Computed values

DFT (r2SCAN) predicts that rock-salt HfN (space group Fm-3m) has a volume of 11.6 Å³ per atom. As measured, it has a volume of 11.53 Å³/atom (diffraction).
DFT (PBE) gives open-framework Si (Si24) (at 2 GPa) a volume of 21.5 Å³ per atom. In the lab, Si (Fd-3m) at ambient pressure shows a volume of 20.02 Å³/atom (298 K, diffraction).
PW91 predicts that Ge3Pd6Si3Zr (space group P-6m2) has a density of states within about 0.4 eV of the Fermi level of 0.487 states/eV per atom.
DFT (PBE) predicts that CrKO7P2 (space group C2) (remark: doubtful) has a mean electron effective mass of 2.56 electron masses.
DFT (r2SCAN) gives ordered CoGe0.4Si0.6 (space group P4/mmm) (at 4 GPa) a density of states within about 0.2 eV of the Fermi level of 0.306 states/eV per atom, a spin polarisation near the Fermi level of -14.16 % and a largest spin moment on one atom of 0.911 μB.
DFT (PBEsol) gives V4TaC5 (space group I4/mmm) a density of states within about 0.2 eV of the Fermi level of 0.531 states/eV per atom.
DFT (PBEsol) gives ordered Ga0.5Al0.5N (space group P3m1) a calculated band gap of 2.84 eV.
DFT (PBEsol) gives O9Pb3SnTi2 (space group P4mm) (-1% biaxial strain in the (001) plane) a lattice constant a of 3.903 Å, a lattice constant c of 12.83 Å, a density of 8.327 g/cm³, a mean distance to the nearest neighbour of 2.037 Å, a shortest distance from O to its first shell of neighbours of 1.774 Å and a longest distance from O to its first shell of neighbours of 2.358 Å.
DFT (PBE) predicts that ordered Ta0.5Nb0.5Co2 (space group F-43m) (-0.8% uniaxial strain along [001]) has a net magnetic moment of 0.16 μB per atom.
DFT (PBE) predicts that F6LuY (space group P2/m) has a hole mass (harmonic mean over directions) of 2.027 m_e.
PET-OMat-S (machine-learned potential) gives L12 Fe3Pt (space group Pm-3m) (-2% uniaxial strain along [001]) an energy relative to the unstrained cell of 0.557 meV/atom and a uniaxial stress, positive in tension of -0.649 GPa.
HSE06@PBE predicts that ordered Mg0.8Cd0.2O (space group Immm) has a calculated smallest direct gap of 4.462 eV.